Computed values

Cd2ZnBeTe4 (I-4, #82) by PBEsol -> bulk modulus 48 GPa
LiNi16IrO18 (P-31m) by r2SCAN+U -> bulk modulus 200 GPa
Cs11La13N2Se3S20 (Pm, #6) by r2SCAN -> energy of formation -2.09 eV per atom
InTa4S8 (R3m, #160) by r2SCAN -> density 6.97 g/cm³, energy above competing phases 31 meV/atom, cohesive energy 5.55 eV/atom
KAgSe (P6_3/mmc, #194) by r2SCAN+rVV10 -> volume 26.4 Å³ per atom [experiment: KAgSe (P4/nmm): volume 25.84 Å³/atom (diffraction)]
BaTi30Mo6N39 (Cm, #8) by r2SCAN -> energy of formation -1.65 eV per atom
GdNi4Al (Cmmm, #65), (1 1 0)-oriented surface by r2SCAN (remark: on the GdNi side of (110), next to Gd and Ni) -> energy of H2O's fragments side by side in r2SCAN -3.23 eV
KSnCl3 (Pnma, #62) by G0W0 with spin-orbit coupling -> computed band gap 3.12 eV
Zn15Sn8GeO32 (C2/m, #12) by r2SCANh -> computed band gap with spin-orbit coupling 1.10 eV, density 6.41 g/cm³, energy above competing phases 66 meV/atom
ScZrN2 (I4_1/amd, #141) by r2SCAN -> volume 11.7 Å³ per atom
ReOs3Ir3 (Pbcm), (001) surface by r2SCAN -> work function 5.47 eV
spinel MnRh2O4 by r2SCAN+U -> net moment 0.00 μB per atom
Mg3Ni4O8 (R-3m, #166) by r2SCAN+U -> net moment 0.00 μB per atom
Ti7Mo2C6Sb2 (C2/m, #12) by r2SCAN -> volume 13.4 Å³ per atom
BeGeN2 (P-4m2, #115) by HSE06 -> computed least direct gap 4.36 eV, computed band gap with spin-orbit coupling 4.36 eV [experiment: BeGeN2 (Pmc21): band gap 4.9 eV (powder, diffuse reflectance)]
Li3U3Sb4 (I-43d, #220), face: (1 0 0) by r2SCAN, with faces that PET-OMat relaxed and DFT didn't -> formation energy of a 5 nm particle, from slabs that a learned potential alone relaxed -0.446 eV per atom
V2ReN3 (P-6m2) by r2SCAN -> density 10.15 g/cm³, energy above competing phases 218 meV/atom, cohesive energy 5.92 eV/atom, states at Fermi level 0.50 per eV per atom
Ga32As7P24Cl (P-43m, #215) by r2SCAN -> computed band gap 0.00 eV
ordered In0.5Ga0.5Te (Pbca, #61) by r2SCAN -> computed band gap 0.99 eV
ordered Sn0.1Ge0.9 (P-1, #2) by r2SCAN+rVV10 -> volume 23.7 Å³ per atom
Zn6SiCl16 (I-43m, #217) by r2SCAN -> bulk modulus 10 GPa
TiSi2 (I41/amd), (001) surface by r2SCAN -> surface energy 1.80 J/m²
ZnCoS2 (I-42d, #122) by r2SCAN+rVV10 -> bulk modulus 79 GPa
ZnSc2Se4 spinel by G0W0 from r2SCAN (with r2SCAN's spin-orbit coupling added) -> computed excess of the least direct gap over the band gap by G0W0 with spin-orbit coupling 0.00 eV
Y3ZnPO3F2 (P4/nmm, #129) by G0W0 from r2SCAN (with r2SCAN's spin-orbit coupling added) -> computed least direct gap by G0W0 with spin-orbit coupling 2.62 eV, computed excess of the least direct gap over the band gap by G0W0 with spin-orbit coupling 0.00 eV
BaCaGe (Pnma, #62) by r2SCAN -> net moment 0.00 μB per atom
Ta2CAs2 (P-3m1, #164) by r2SCAN -> density 9.98 g/cm³, energy above competing phases 192 meV/atom, cohesive energy 6.26 eV/atom, states at Fermi level 0.49 per eV per atom
Sc2In2C (P-3m1, #164) by r2SCAN+rVV10 -> net moment 0.00 μB per atom
BiIn3S6 (C2/m), (001) surface by band alignment in G0W0 (on r2SCAN's bands) -> ionisation energy by G0W0 at the most stable face 7.12 eV, electron affinity by G0W0 5.19 eV
RbFe(CO3)(SeO3) (R3, #146) by r2SCAN+U+rVV10 -> net moment 0.00 μB per atom
Zn3Ga2N4 (P6_3/mmc, #194), (10-12)-oriented surface by r2SCAN (remark: may be polar) -> surface energy 1.68 J/m²
TiSi2O6 (C2, #5), (0 0 1)-oriented surface by r2SCAN -> ionization potential 8.52 eV